First-principles data

Experiment gives unstrained GeTe (Fm-3m) a volume of 27.16 Å³/atom (diffraction). When α-germanium telluride (-1.6% biaxial strain in the (11-20) plane) is calculated with PBEsol, the volume is 25.6 Å³ per atom. We ran PBEsol on cubic NbCoPb intermetallic (F-43m, No. 216) (+3% biaxial strain in the (110) plane) and found that its volume is 18.3 Å³ per atom. We ran PET-OMat-S (machine-learned potential) on orthorhombic ZnNaHCl2 (Pmmm, No. 47) (at 5 GPa) and found that its volume is 16.0 Å³ per atom. We ran MACE-MPA-0 (machine-learned potential) on Zn2SSe (R3m) and found that its volume is 21.9 Å³ per atom. We ran PET-OMat-S+D3(BJ) (machine-learned potential) on trigonal Hf2Sn2S7Se (P3m1, No. 156) and found that its volume is 22.5 Å³ per atom. When cubic cesium tin bromide is calculated with PBEsol, the volume is 38.7 Å³ per atom. We ran r2SCAN+rVV10 on Ge2BiGaS5 (P3m1) and found that its volume is 22.4 Å³ per atom. We ran MACE-MPA-0 (machine-learned potential) on trigonal Hf4CNS2 (P-3m1, No. 164) and found that its volume is 14.7 Å³ per atom. We ran PET-OMAD-S (machine-learned potential) on RuAl2B6 (R-3m) (R-3m order with 58% unlike pairs) and found that its volume is 8.4 Å³ per atom. When SnNF (F-43m) is calculated with PET-MAD-S 1.6 (machine-learned potential), the volume is 11.8 Å³ per atom. We ran PBEsol+D3(BJ) on trigonal magnesium zinc oxide MgZnO2 (P3m1, No. 156) and found that its volume is 11.7 Å³ per atom. We ran PBE on rhombohedral CoNi2Cu intermetallic (R3m, No. 160) (-2.4% uniaxial strain along [11-20]) and found that its volume is 11.0 Å³ per atom.